First-principles data

Mn3Pt5 [P2/m], -0.5% biaxial strain in the (001) plane by HSE06 => calculated E_g 0.0 eV
TaAlGe [Cmcm] by HSE06 => calculated E_g 0.0 eV
N [Cmcm], at 3 GPa by HSE06+D3(BJ) => calculated E_g 8.7 eV [expt.: N2 (Pa-3): optical gap = 8.5 eV (film, 6 K, VUV absorption)]
Ca2MgAu4Ga3 [P-4m2] by HSE12+SOC => calculated E_g 0.0 eV